DFT results

formula & space group & system & measured & theory & remark & result \\
\hline
Sc2CrAuC & P4/mmm, #123 & under 4 GPa & - & SevenNet-0 (machine-learned potential) & - & cell volume per atom 16 Å³ per atom \\
Ti3Te & Pm-3m, #221 & - & - & LDA & - & density of states within about 0.2 eV of the Fermi energy 1.336 states/eV per atom \\
β-cristobalite silicon(IV) oxide & I-42d, #122 & - & SiO2 (P42/mnm): highest zone-centre phonon 966.2 cm⁻¹ (Raman) & optB88-vdW & without LO-TO splitting & top zone-centre optical mode 1071 cm-1 \\
Y5RuAl4 & P4/mmm, #123 & in the Sc5RuAl4 lattice & - & HSEsol & - & computed bandgap energy 0.0 eV \\
ZrNiAs & P63/mmc & - & - & MS-PBEl & - & formation enthalpy -1.0 eV/atom \\
Y3Rh2Ag & P4/mmm, #123 & +1.5% equibiaxial strain in (001), other strain components zero & - & HSE & - & average in-plane stress (tensile positive) 2.961 GPa \\
In2GaP3 & I-4m2 & at 4 GPa & - & r²SCAN & without LO-TO splitting & top zone-centre optical mode 369 cm-1 \\
ScGaAl2N4 & P3m1, #156 & -1.5% axial strain in the [0001] direction & - & mBEEF & - & cell volume per atom 12 Å³ per atom \\
Ti2GaN & R3m & - & - & HISS & - & density of states within about 0.2 eV of the Fermi energy 0.320 states/eV per atom; average vF 4.905 10⁵ m/s \\
KRbNa2S2 & P4mm, #99 & - & - & PET-OMAD-S+D3(BJ) (machine-learned potential) & - & min. optical phonon freq. at Γ (imag. as negative) 83.72 cm-1 \\
ZrNi2B2 & I4/mmm, #139 & - & - & PBEsol+SOC & - & density of states within about 0.2 eV of the Fermi energy 0.568 states/eV per atom \\
LaY3Co4 & Imm2, #44 & - & - & GGA-PBEsol & - & formation enthalpy -0.1 eV/atom \\
NaAlHf2O6 & R3, #146 & - & - & GGA-PBEsol & - & c44 85.57 GPa; ω_max(Γ) of the simulation cell 792.1 cm-1; Poisson's ratio (Hill) 0.270; polycrystalline longitudinal elastic wave velocity vl 6.114 km s⁻¹; transverse elastic wave velocity in the polycrystal 3.433 km s⁻¹; elastic Debye temperature θD 504.6 K \\
In2Ga2NAs3 & R3m, #160 & - & - & HSE & - & density of states within about 0.2 eV of the Fermi energy 0.089 states/eV per atom \\
WAs2 & P-6m2 & - & - & MACE-MPA-0 (machine-learned potential) & - & cell volume per atom 19 Å³ per atom \\
BaSr4N2Te2 & C2/m, #12 & - & - & r²SCAN & - & min. optical phonon freq. at Γ (imag. as negative) 52.59 cm-1 \\